{"compound": "TiO2-II", "space_group": "Pbcn, #60", "method": "DFT (PBEsol)", "volume [Å³ per atom]": 10, "observed": "TiO2 (P42/mnm): volume = 10.39 Å³/atom (diffraction)"}
{"compound": "VRuPt2", "space_group": "P4/mmm, #123", "method": "SevenNet-l3i5 (machine-learned potential)", "volume [Å³ per atom]": 14}
{"compound": "BeTe", "space_group": "F-43m", "method": "DFT (r2SCAN)", "shear modulus (Hill average) [GPa]": 42.41, "Young's modulus (Hill average) [GPa]": 102.9, "elastic constant C11 [GPa]": 101.4, "elastic constant C12 [GPa]": 38.92, "elastic constant C44 [GPa]": 52.04, "observed": "BeTe (F-43m): C11 = 89 GPa (film, Raman frequencies of folded acoustic phonons)"}
{"compound": "HfPbGe2O8", "space_group": "C2/m, #12", "method": "DFT (r2SCAN)", "formation energy [eV per atom]": -2.0}
{"compound": "Ba3CdN2O", "space_group": "P4/mmm, #123", "system": "using the Ba3CoN2O cell parameters", "method": "OFR2", "calculated band gap [eV]": 0.2}
{"compound": "Be2PAt", "space_group": "I-42d, #122", "method": "DFT (PBEsol)", "lowest optical phonon at the zone centre (negative if imaginary) [cm⁻¹]": 79.36}
{"compound": "TlPF4", "space_group": "C2, #5", "method": "DFT (r2SCAN)", "static dielectric constant": 15}
{"compound": "Y3LiAl3Ge2", "space_group": "P-62m, #189", "method": "DFT (PBEsol)", "bulk modulus [GPa]": 79}
{"compound": "Zr3InB", "space_group": "Pm-3m, #221", "method": "DFT (PBEsol)", "remark": "doubtful: two programs disagree under PBEsol", "resistivity at 300 K [μΩ cm]": 81}
{"compound": "Hf2V3Ag", "space_group": "R-3m, #166", "method": "DFT (r2SCAN)", "density of states within about 0.2 eV of the Fermi level [states/eV per atom]": 1.027, "Drude plasma energy (mean over directions) [eV]": 3.441, "Drude plasma energy (in the basal plane) [eV]": 3.501, "Drude plasma energy (along c) [eV]": 3.317, "resistivity times mean free path, ρλ (mean over directions) [10⁻¹⁶ Ω m²]": 11.90, "resistivity times mean free path, ρλ (in the basal plane) [10⁻¹⁶ Ω m²]": 11.47}
{"compound": "HfZrMoZn", "space_group": "P4mm", "method": "DFT (PBEsol)", "volume [Å³ per atom]": 18}
{"compound": "RbKTe", "space_group": "P4/nmm, #129", "method": "DFT (PBEsol)", "remark": "doubtful", "hole mass (harmonic mean over directions) [m_e]": 1.267}